Calculated properties

According to HSE06+D3, Kr in P6<sub>3</sub>/mmc has a calculated lowest direct band-gap energy E<sub>dir</sub> of 8.643 eV and a hole effective mass m<sub>h</sub>* harmonically averaged over directions of 3.140 m0. In experiments on Kr (Fm-3m), the band gap is 11.6 eV (exciton series limit in absorption and reflection). At the HSE06+D3 level, C6H4BrNO in P21 (at 8 GPa) shows a calculated lowest direct band-gap energy E<sub>dir</sub> of 2.294 eV. At the r2SCAN level, AuAgCa<sub>4</sub>O<sub>6</sub> in Cmcm (at 20 GPa) shows a calculated lowest direct band-gap energy E<sub>dir</sub> of 1.741 eV. At the LAK level, SnC in R3m shows a calculated lowest direct band-gap energy E<sub>dir</sub> of 1.434 eV.